| Compound | Space group | Case | experiment | Theory | Theoretical minimum direct band gap [eV] |
|---|---|---|---|---|---|
| Mo₃Se₅S | - | 2D sheet, -0.75% in-plane biaxial strain | - | r²SCAN+rVV10 | 1.671 |
| GeSn₂N₄ | P2₁/m, no. 11 | +1% [001] uniaxial strain | - | HSE06@PBE | 1.782 |
| W₂Mo₂Se₇Te | P3m1, no. 156 | - | - | GFN1-xTB (tight binding) | 1.383 |
| BeZn₃Te₄ | P3m1, no. 156 | - | - | hybrid DFT (HSE06) | 2.543 |
| Pb₃ZrTi₂O₉ | P4/mmm, no. 123 | - | - | PBE0 | 3.760 |
| Li₆NBr₃ | I4/m, no. 87 | -4.5% [100] uniaxial strain | - | DFT (PBE) | 2.397 |
| AlNbO₄ | I4̄m2, no. 119 | - | - | DFT (PBEsol) | 1.859 |
| 4H-ZnS | P63mc | -1.5% biaxial strain in the (0001) plane | unstrained ZnS (4H, P63mc): band gap 3.85 eV | DFT (PBE) | 2.072 |
| ordered Ti₀.₂₅Zr₀.₇₅O₂ | P2/m, no. 10 | in the TiRu₃O₈ lattice | - | hybrid DFT (HSE06) | 4.884 |
| PbZrO₃ | P4mm, no. 99 | - | - | DFT (PBE) | 2.712 |
| PbGeTi₂O₆ | P4/mmm, no. 123 | in the PbSnTi₂O₆ lattice | - | DFT (PBE) | 1.874 |
| wurtzite BP | - | +1% (0001) biaxial strain | BP (F-43m): smallest direct gap 4.25 eV (film, photo- and electroreflectance) | GFN1-xTB (tight binding) | 2.594 |
| ordered ZnS₀.₅Se₀.₅ | P3m1, no. 156 | -0.75% [0001] uniaxial strain | - | HSE06@PBE | 2.671 |
| cubic BaTiO₃ | Pm3̄m, no. 221 | - | band gap 3.41 eV (thermal gap from high-temperature equilibrium conductivity (above 600 C), conductivity minimum vs PO2) | DFT (PBE) | 1.934 |
| hexagonal diamond Si | P6₃/mmc, no. 194 | uniaxially strained by +2.4% along [11̄00], zero transverse strain | unstrained Si (crystalline silicon, Fd-3m): smallest direct gap 3.35 eV (E0' transition) | GW (G₀W₀@PBE) | 1.327 |
| Li₆NbAsO₈ | P2, no. 3 | - | - | PBE0@PBE | 6.069 |
| Hf2ZrO6 | P-3m1 | - | - | GW (G₀W₀@PBE) | 5.193 |
| low kalsilite (KAlSiO₄) | - | - | - | HSE06@PBE | 6.267 |
| CdZn₃S₂Te₂ | P4̄m2, no. 115 | +0.8% (001) biaxial strain | - | DFT (LDA) | 0.983 |
| AlInO₃ | R3̄, no. 148 | - | - | mBJ | 4.644 |
| TlLuTe2 | R-3m | on the lattice of TlSbTe2 | - | DFT (PBEsol) | 1.060 |
| Li₃LaBi₂ | P3̄m1, no. 164 | +2% (0001) biaxial strain | - | r²SCAN+D3(BJ)-ATM | 1.005 |
| orthorhombic InS | Pnnm | - | smallest direct gap 2.58 eV (orthorhombic, single crystal, 10 K, optical absorption) | PW91 | 1.530 |
| orthorhombic tridymite (SiO2) | C2221 | -2% biaxial strain in the (001) plane | unstrained SiO2 (P42/mnm): optical gap 8.75 eV (single crystal, 290 K, optical absorption threshold) | DFT (PBE) | 5.625 |